Cu2In2Se3S(110) surface (space group No. 5) was studied in HSE06, as a correction to r2SCAN+rVV10, where its ionisation energy by HSE06 equals 5.68 eV and its electron affinity by HSE06 at the most stable face equals 4.62 eV. Within HSE06, as a correction to r2SCAN+rVV10, Sr2Bi2O2Te3(20-1) surface (space group No. 12) is found to have an ionisation energy by HSE06 of 4.70 eV and an electron affinity by HSE06 at the most stable face of 3.63 eV. Within HSE06, as a correction to r2SCAN+rVV10, BiScO4(101) surface (space group No. 13) (remark: about 1.3 eV less on a face of like energy) is found to have an ionisation energy by HSE06 of 8.01 eV and an electron affinity by HSE06 of 5.38 eV. Within HSE06, as a correction to r2SCAN+rVV10, CdGaSbS(11-20) surface (space group No. 160) is found to have an ionisation energy by HSE06 of 5.03 eV and an electron affinity by HSE06 of 4.12 eV. Within HSE06, as a correction to r2SCAN, the (10-1) surface of alpha-SrSiO3 (space group C2/c) is found to have an ionisation energy by HSE06 of 8.00 eV and an electron affinity by HSE06 of 1.58 eV. Within HSE06, as a correction to r2SCAN+rVV10, the (010) surface of Ga3SiCN3 (space group Pmn21) (against: TiO2) is found to have an ionisation energy by HSE06 of 6.13 eV and an electron affinity by HSE06 of 2.47 eV. Within HSE06, as a correction to r2SCAN+rVV10, the (130) surface of CsTmHgS3 (space group Cmcm) (remark: 4f levels left out) is found to have an ionisation energy by HSE06 of 5.39 eV and an electron affinity by HSE06 of 2.33 eV. Within HSE06, as a correction to r2SCAN+U+rVV10, MgMo2O4(111) surface (space group No. 227) (remark: about 1.5 eV more on a face of like energy) is found to have an ionisation energy by HSE06 of 3.54 eV and an electron affinity by HSE06 of 0.86 eV. Within HSE06, as a correction to r2SCAN+rVV10, manganese thiochromite(20-1) surface (space group No. 12) is found to have an ionisation energy by HSE06 of 5.88 eV and an electron affinity by HSE06 at the most stable face of 4.03 eV. Within HSE06, as a correction to r2SCAN+rVV10, Te2SO7(010) surface (space group No. 31) is found to have an ionisation energy by HSE06 of 9.18 eV and an electron affinity by HSE06 at the most stable face of 4.16 eV. Within HSE06, as a correction to r2SCAN+U+rVV10, manganese(II) orthosilicate olivine(100) surface is found to have an ionisation energy by HSE06 of 5.32 eV and an electron affinity by HSE06 at the most stable face of 1.52 eV. Within HSE06, as a correction to r2SCAN+U+rVV10, RbGdW2O8(010) surface (space group No. 15) (atoms: as cut) is found to have an ionisation energy by HSE06 of 3.94 eV and an electron affinity by HSE06 of -1.15 eV. Within HSE06, as a correction to r2SCAN+rVV10, the (0001) surface of InGeTe3 (space group P-31m) is found to have an ionisation energy by HSE06 of 5.34 eV and an electron affinity by HSE06 at the most stable face of 4.67 eV. Within HSE06, as a correction to r2SCAN+rVV10, ZnIn2GeN4(010) surface (space group No. 7) is found to have an ionisation energy by HSE06 of 5.83 eV and an electron affinity by HSE06 at the most stable face of 4.04 eV. Bi14Te13S8(0001) surface (space group No. 146) was studied in HSE06, as a correction to r2SCAN+rVV10, where its ionisation energy by HSE06 equals 4.98 eV and its electron affinity by HSE06 at the most stable face equals 4.46 eV. The (110) surface of CaGeN2 (space group I-42d) (atoms: as cut) was studied in HSE06, as a correction to r2SCAN+rVV10, where its ionisation energy by HSE06 equals 5.57 eV and its electron affinity by HSE06 equals 1.31 eV. barium metavanadate(010) surface (space group No. 21) (atoms: as cut, against: SiC) was studied in HSE06, as a correction to r2SCAN, where its ionisation energy by HSE06 equals 5.76 eV and its electron affinity by HSE06 equals 1.25 eV. Within HSE06, as a correction to r2SCAN+rVV10, the (11-20) surface of LiNbO2 (space group P63/mmc) (against: water) is found to have an ionisation energy by HSE06 of 3.55 eV and an electron affinity by HSE06 of 1.14 eV. Within HSE06, as a correction to r2SCAN+rVV10, LiCdAsO4(010) surface (space group No. 63) (remark: about 1.7 eV less on a face of like energy) is found to have an ionisation energy by HSE06 of 9.09 eV and an electron affinity by HSE06 at the most stable face of 5.09 eV. Within HSE06, as a correction to r2SCAN+rVV10, Sb2S6O21(001) surface (space group No. 2) is found to have an ionisation energy by HSE06 of 9.96 eV and an electron affinity by HSE06 at the most stable face of 3.87 eV. Within HSE06, as a correction to r2SCAN+rVV10, MnV2O5(010) surface (space group No. 63) (remark: about 0.9 eV less on a face of like energy) is found to have an ionisation energy by HSE06 of 6.48 eV and an electron affinity by HSE06 at the most stable face of 4.79 eV. BiAuMo2O8(11-1) surface (space group No. 12) was studied in HSE06, with the vacuum from r2SCAN+rVV10, where its ionisation energy by HSE06 equals 7.78 eV and its electron affinity by HSE06 at the most stable face equals 4.98 eV. Within HSE06, as a correction to r2SCAN+rVV10, MgZn2S3(100) surface (space group No. 36) is found to have an ionisation energy by HSE06 of 7.08 eV and an electron affinity by HSE06 of 3.12 eV. Rb2MnF8(011) surface (space group No. 62) was studied in HSE06, as a correction to r2SCAN+rVV10 (remark: the crystal distorts in a learned potential), where its ionisation energy by HSE06 equals 8.63 eV and its electron affinity by HSE06 equals 6.53 eV. vanadium trifluoride(10-14) surface (space group No. 167) was studied in HSE06, as a correction to r2SCAN+rVV10, where its ionisation energy by HSE06 equals 9.28 eV and its electron affinity by HSE06 at the most stable face equals 6.46 eV. Mg2CdTe3(010) surface (space group No. 9) was studied in HSE06, as a correction to r2SCAN+rVV10, where its ionisation energy by HSE06 equals 6.19 eV and its electron affinity by HSE06 equals 3.32 eV. Within HSE06, as a correction to r2SCAN+rVV10, bismuth metasilicate(310) surface (space group No. 36) is found to have an ionisation energy by HSE06 of 7.31 eV and an electron affinity by HSE06 of 3.27 eV. Experiment gives the (110) surface of ZnS (F-43m) an ionisation energy of 7.5 eV ((110) face, photoemission) and an electron affinity of 3.8 eV ((110) face, photoemission ionisation energy minus band gap). Within HSE06, as a correction to r2SCAN+rVV10, zinc-blende ZnS(110) surface (space group No. 216) is found to have an ionisation energy by HSE06 of 6.76 eV and an electron affinity by HSE06 of 3.32 eV. AlSiP3(001) surface (space group No. 62) was studied in HSE06, as a correction to r2SCAN+rVV10, where its ionisation energy by HSE06 equals 5.35 eV and its electron affinity by HSE06 at the most stable face equals 4.50 eV. Within HSE06, as a correction to r2SCAN, monoclinic distrontium silicate(10-1) surface is found to have an ionisation energy by HSE06 of 6.39 eV and an electron affinity by HSE06 of 0.08 eV. The (110) surface of Cu2BeSiS4 (space group I-4) was studied in HSE06, as a correction to r2SCAN+rVV10 (remark: a learned potential puts a cut that couldn't be used 0.14 J/m² lower), where its ionisation energy by HSE06 equals 6.10 eV and its electron affinity by HSE06 equals 3.11 eV. TbZnPO(0001) surface (space group No. 166) (atoms: as cut) was studied in HSE06, as a correction to r2SCAN+rVV10 (remark: 4f levels left out), where its ionisation energy by HSE06 equals 3.53 eV and its electron affinity by HSE06 equals 1.47 eV.